First-principles data

crystal & space group & experiment & theory & remark & result \\
\hline
InBi & F-43m & InBi (P4/nmm): Debye temperature 120 K (single crystal, calorimetric, adiabatic heat-pulse calorimetry) & PET-OMAD-S (machine-learned potential) & - & Poisson's ratio (Hill average) 0.318; longitudinal speed of sound in a polycrystal 2.774 km/s; transverse speed of sound in a polycrystal 1.434 km/s; elastic Debye temperature 142.3 K \\
CoRh$_2$Zn & P4/mmm & - & r2SCAN & - & Poisson's ratio (Hill average) 0.311; longitudinal speed of sound in a polycrystal 5.629 km/s; transverse speed of sound in a polycrystal 2.950 km/s; elastic Debye temperature 415.9 K \\
AuCuSr$_2$ & R3m & - & PBEsol & - & Poisson's ratio (Hill average) 0.316; longitudinal speed of sound in a polycrystal 2.666 km/s; transverse speed of sound in a polycrystal 1.382 km/s; elastic Debye temperature 144.7 K \\
NScZr$_3$ & Pm$\bar{3}$m & - & PBEsol & - & Poisson's ratio (Hill average) 0.277; longitudinal speed of sound in a polycrystal 6.141 km/s; transverse speed of sound in a polycrystal 3.410 km/s; elastic Debye temperature 428.4 K \\
HfVW$_2$ & Cmmm & - & PBEsol & - & Poisson's ratio (Hill average) 0.347; longitudinal speed of sound in a polycrystal 4.545 km/s; transverse speed of sound in a polycrystal 2.197 km/s; elastic Debye temperature 291.7 K \\
Ir$_7$Ti & Fm$\bar{3}$m & - & PBEsol & - & Poisson's ratio (Hill average) 0.233; longitudinal speed of sound in a polycrystal 5.699 km/s; transverse speed of sound in a polycrystal 3.364 km/s; elastic Debye temperature 459.8 K \\
IrPtW$_2$ & P4/mmm & - & PBEsol & - & Poisson's ratio (Hill average) 0.261; longitudinal speed of sound in a polycrystal 5.384 km/s; transverse speed of sound in a polycrystal 3.063 km/s; elastic Debye temperature 412.3 K \\
CdHf$_3$N$_4$ & Pm$\bar{3}$m & - & PBEsol & - & Poisson's ratio (Hill average) 0.253; longitudinal speed of sound in a polycrystal 6.040 km/s; transverse speed of sound in a polycrystal 3.472 km/s; elastic Debye temperature 504.8 K \\
NaLuRuH6 & F-43m & - & PBEsol & - & Poisson's ratio (Hill average) 0.218; longitudinal speed of sound in a polycrystal 4.792 km/s; transverse speed of sound in a polycrystal 2.877 km/s; elastic Debye temperature 457.4 K \\
MoRhRuW & Pmmm & - & PBEsol & - & Poisson's ratio (Hill average) 0.293; longitudinal speed of sound in a polycrystal 6.070 km/s; transverse speed of sound in a polycrystal 3.283 km/s; elastic Debye temperature 448.5 K \\
ScCuPtSn & F-43m & - & PBEsol & - & Poisson's ratio (Hill average) 0.408 \\
CMg$_2$OSc$_6$ & Fm$\bar{3}$m & - & HSE06 & - & Poisson's ratio (Hill average) 0.221; longitudinal speed of sound in a polycrystal 7.468 km/s; transverse speed of sound in a polycrystal 4.467 km/s; elastic Debye temperature 553.5 K \\
Ba$_4$O$_3$ & P$\bar{4}$3m & - & BEEF-vdW & - & Poisson's ratio (Hill average) 0.359; longitudinal speed of sound in a polycrystal 3.190 km/s; transverse speed of sound in a polycrystal 1.494 km/s; elastic Debye temperature 156.7 K \\
AuCa$_2$Cu & Amm2 & - & PBEsol & - & Poisson's ratio (Hill average) 0.304; longitudinal speed of sound in a polycrystal 3.567 km/s; transverse speed of sound in a polycrystal 1.894 km/s; elastic Debye temperature 219.3 K \\
CNbSiW & Pmm2 & - & PBEsol & - & Poisson's ratio (Hill average) 0.330; longitudinal speed of sound in a polycrystal 6.066 km/s; transverse speed of sound in a polycrystal 3.058 km/s; elastic Debye temperature 430.0 K \\
AgGaPd$_2$Sr & I$\bar{4}$m2 & - & PBEsol & - & Poisson's ratio (Hill average) 0.411; longitudinal speed of sound in a polycrystal 3.621 km/s; transverse speed of sound in a polycrystal 1.409 km/s; elastic Debye temperature 174.1 K \\
AuGaZr$_2$ & Pmmm & - & PBEsol & - & Poisson's ratio (Hill average) 0.352; longitudinal speed of sound in a polycrystal 4.337 km/s; transverse speed of sound in a polycrystal 2.071 km/s; elastic Debye temperature 261.9 K \\
CuLa$_2$Zn & Pmm2 & - & PBEsol & - & Poisson's ratio (Hill average) 0.291; longitudinal speed of sound in a polycrystal 3.302 km/s; transverse speed of sound in a polycrystal 1.794 km/s; elastic Debye temperature 209.3 K \\
MgRhTiTl & F$\bar{4}$3m & - & r2SCAN & - & Poisson's ratio (Hill average) 0.423 \\
C$_2$SiSnY$_6$ & Fm$\bar{3}$m & - & PBEsol & - & Poisson's ratio (Hill average) 0.198; longitudinal speed of sound in a polycrystal 5.830 km/s; transverse speed of sound in a polycrystal 3.578 km/s; elastic Debye temperature 419.5 K \\
M'-type LuO$_4$Ta & - & - & PET-OMAD-S (machine-learned potential) & - & Poisson's ratio (Hill average) 0.307; longitudinal speed of sound in a polycrystal 4.575 km/s; transverse speed of sound in a polycrystal 2.416 km/s; elastic Debye temperature 346.8 K \\
AlInLa & P6$_3$/mmc & - & PBEsol & - & Poisson's ratio (Hill average) 0.211; longitudinal speed of sound in a polycrystal 4.530 km/s; transverse speed of sound in a polycrystal 2.741 km/s; elastic Debye temperature 307.9 K \\
CoS$_2$Ti & P$\bar{3}$1m & - & PBEsol & doubtful & Poisson's ratio (Hill average) 0.330; longitudinal speed of sound in a polycrystal 5.559 km/s; transverse speed of sound in a polycrystal 2.799 km/s; elastic Debye temperature 390.8 K \\
PRhTi & F$\bar{4}$3m & - & LDA & - & Poisson's ratio (Hill average) 0.352; longitudinal speed of sound in a polycrystal 6.562 km/s; transverse speed of sound in a polycrystal 3.132 km/s; elastic Debye temperature 424.1 K \\
In$_3$S$_4$Ta & I$\bar{4}$3m & - & PBEsol & - & Poisson's ratio (Hill average) 0.388 \\
Fe$_3$Ni$_5$ & P2/m & - & PBEsol & - & Poisson's ratio (Hill average) 0.305; longitudinal speed of sound in a polycrystal 6.247 km/s; transverse speed of sound in a polycrystal 3.307 km/s; elastic Debye temperature 499.5 K \\
OPtSc$_3$ & Pm$\bar{3}$m & - & LDA & - & Poisson's ratio (Hill average) 0.348; longitudinal speed of sound in a polycrystal 5.364 km/s; transverse speed of sound in a polycrystal 2.593 km/s; elastic Debye temperature 350.4 K \\
AuSbSn & F$\bar{4}$3m & - & LDA & - & Poisson's ratio (Hill average) 0.434; longitudinal speed of sound in a polycrystal 3.166 km/s; transverse speed of sound in a polycrystal 1.077 km/s; elastic Debye temperature 124.2 K \\
IrRu7 & Fm-3m & - & PBEsol & - & Poisson's ratio (Hill average) 0.239; longitudinal speed of sound in a polycrystal 6.813 km/s; transverse speed of sound in a polycrystal 3.990 km/s; elastic Debye temperature 553.9 K \\
CrFe$_4$Pd & F$\bar{4}$3m & - & PET-OMat-S (machine-learned potential) & - & Poisson's ratio (Hill average) 0.248; longitudinal speed of sound in a polycrystal 5.475 km/s; transverse speed of sound in a polycrystal 3.170 km/s; elastic Debye temperature 451.1 K \\
Li2ZnSi & F-43m & - & PBEsol & - & Poisson's ratio (Hill average) 0.156; longitudinal speed of sound in a polycrystal 6.351 km/s; transverse speed of sound in a polycrystal 4.053 km/s; elastic Debye temperature 559.2 K \\
CuIrRhTi & Pmmm & - & PBEsol & - & Poisson's ratio (Hill average) 0.308; longitudinal speed of sound in a polycrystal 5.564 km/s; transverse speed of sound in a polycrystal 2.929 km/s; elastic Debye temperature 411.0 K \\